DFT (PBEsol) run on MnGa2Se4 (I-4), -2.4% biaxial strain in the (001) plane finished: computed energy gap = 0.53 eV [observed: MnGa2Se4 (I-4): optical gap = 2.5 eV (at 298 K, from a Tauc plot of absorption, on a single crystal)]
r2SCAN+rVV10 run on Mn1 O3 Si1 (No. 51), lattice parameters set to CuSiO3 values finished: computed energy gap = 1.15 eV